Crystal  Space group  System  experimental value  Theory  Remark  Result
Ca(ClO4)2  Fddd  compare: mixture  Ca(ClO4)2 (Pbca): formation enthalpy = -176.09 kcal/mol (298 K); Ca(ClO4)2 (Pbca): volume = 13.46 Å³/atom (295 K, diffraction)  DFT-PBE  -  volume per atom (PBE) 13.28 Å^3/atom; GGA-PBE formation energy E_form -0.503 eV atom⁻¹
K3NBr6  C2/m, No. 12  -  -  DD-r2SCANH with spin-orbit coupling  -  theoretical band gap 3.99 eV
HgNa2O2  I4/mmm, No. 139  -  -  HSE06, on the structure from r2SCAN, of the electrons alone  -  HSE06 refractive index 1.805; HSE06 birefringence 0.182
Co2O5As  C2/c, No. 15  -  -  a study of an altermagnet's splitting in HSE06 (with r2SCAN+U's k-mesh correction)  from a coarse k-mesh  average altermagnetic spin splitting (HSE06) 0.056 eV
InCuLa2Se5  Cmc2_1, No. 36  -  -  DFT-HSE06  -  theoretical band gap 0.60 eV
TaThO4Cl  C2/m, No. 12  -  -  DFT-r2SCAN  -  volume 19.0 Å^3/atom
PbEuLi2  Fm-3m, No. 225  -  -  DFT-r2SCAN  -  heat of formation -0.51 eV atom⁻¹
AgFeOBr2  Pmmn  -  -  r2SCAN+U+rVV10  -  maximum local magnetic moment 3.85 μB; μ0M 0.00 T; E(lowest non-FM order) − E(FM) -108 meV per magnetic atom